When ZrTiBr3Cl3 (P31m) (biaxial ε_∥ = +1%, (0001) plane) is calculated with PBE+D3(BJ), the net magnetization is 0.0 Bohr magnetons per atom.
When Fe5Pt3Ni2 (P4/mmm) (pressure: 2.5 GPa) is calculated with PBE, the net magnetization is 1.6 Bohr magnetons per atom.
When CaNiSi2O6 (C2/c) (+2% uniaxial strain along [001], other dimensions held) is calculated with r2SCAN, the net magnetization is 0.2 Bohr magnetons per atom.
We ran PBE on V6GaSi (Pm-3) (biaxial ε_∥ = +3%, (001) plane) and found that its net magnetization is 0.0 Bohr magnetons per atom.
We ran PBEsol on ZrVO4 (P-4m2) and found that its net magnetization is 0.2 Bohr magnetons per atom.
When Mn4HgPb (P-6m2) is calculated with LDA (remark: not the ground state; doubtful), the net magnetization is 2.2 Bohr magnetons per atom.
When Mg2LuLaFe2 (Pnma) is calculated with PBE, the net magnetization is 0.5 Bohr magnetons per atom.
We ran WC on Heusler Co2MnGa (Fm-3m) and found that its net magnetization is 1.0 Bohr magnetons per atom. Experiment gives Co2MnGa (Fm-3m) a saturation moment per atom of 1 μB (L21 full Heusler, single crystal, SQUID magnetometry).
When Fe3RhN (Pm-3m) (biaxial ε_∥ = +0.8%, (111) plane) is calculated with LDA, the net magnetization is 1.4 Bohr magnetons per atom. In experiments on unstrained Fe3RhN (Pm-3m), the net moment is 1.66 μB/atom (from the saturation magnetisation).
When CoCu (P-6m2) (-1.6% biaxial strain in the (11-20) plane) is calculated with WC, the net magnetization is 0.8 Bohr magnetons per atom.
When VLiI2F (C2/m) (fixed VCuI2F cell) is calculated with LDA, the net magnetization is 0.0 Bohr magnetons per atom.
When TiCrN2 (P3m1) (+1.5% uniaxial strain along [0001], other dimensions held) is calculated with vdW-DF-cx, the net magnetization is 0.6 Bohr magnetons per atom.
We ran BLYP on B2 TiCo (Pm-3m) and found that its net magnetization is 0.4 Bohr magnetons per atom.
We ran PBE+U on Bi4Mn3FeO12 (R3) and found that its net magnetization is 0.3 Bohr magnetons per atom.
When MnCl2 (C2/m) (sheared by +1.5% between the [010] and [100] axes) is calculated with LDA, the net magnetization is 0.0 Bohr magnetons per atom.
When VSnSSe3 (P3m1) is calculated with LDA, the net magnetization is 0.2 Bohr magnetons per atom.
We ran r2SCAN on HfTaTi2O8 (Pmmm) (biaxial ε_∥ = -0.5%, (001) plane) and found that its net magnetization is 0.1 Bohr magnetons per atom.
When VSnSe4 (P2/m) (-4.5% uniaxial deformation along [010]) is calculated with LDA, the net magnetization is 0.0 Bohr magnetons per atom.
We ran r2SCAN on Li2Ti7V2O19 (C2/m) and found that its net magnetization is 0.1 Bohr magnetons per atom.
We ran LDA (VWN) on MnGaSe2Br (P2/m) (remark: not the ground state) and found that its net magnetization is 0.9 Bohr magnetons per atom.
We ran PBE on FeNi3B3 (Cc) (+1.6% biaxial strain in the (001) plane, other dimensions held) and found that its net magnetization is 0.2 Bohr magnetons per atom.
When NiFe (Pm-3m) is calculated with LDA, the net magnetization is 1.7 Bohr magnetons per atom. As measured, Fe0.5Ni0.5 (alloy, Fm-3m) has a saturation moment per atom of 1.69 μB (experimental value quoted from Swartzendruber et al.).
We ran PBE on L12 Pt3Mn (Pm-3m) (spins alternating (110) planes) and found that its net magnetization is 0.0 Bohr magnetons per atom. As measured, Pt3Mn (Cu3Au type, Pm-3m) has a saturation moment per atom of 1.03 μB (77 K).
When zincochromite (ZnCr2O4) (FM spin arrangement) is calculated with PBE+U, the net magnetization is 0.9 Bohr magnetons per atom.